1. SrSi2 [P63mc]: SOGGA ΔE$_f$ -0.39 eV atom⁻¹ [lab value: SrSi2 (I41/amd): formation enthalpy -120.9 kJ/mol (298 K, Knudsen effusion mass spectrometry and weight loss)]
2. W2MoPt [Pmmm]: HSE06 ΔE$_f$ 0.13 eV atom⁻¹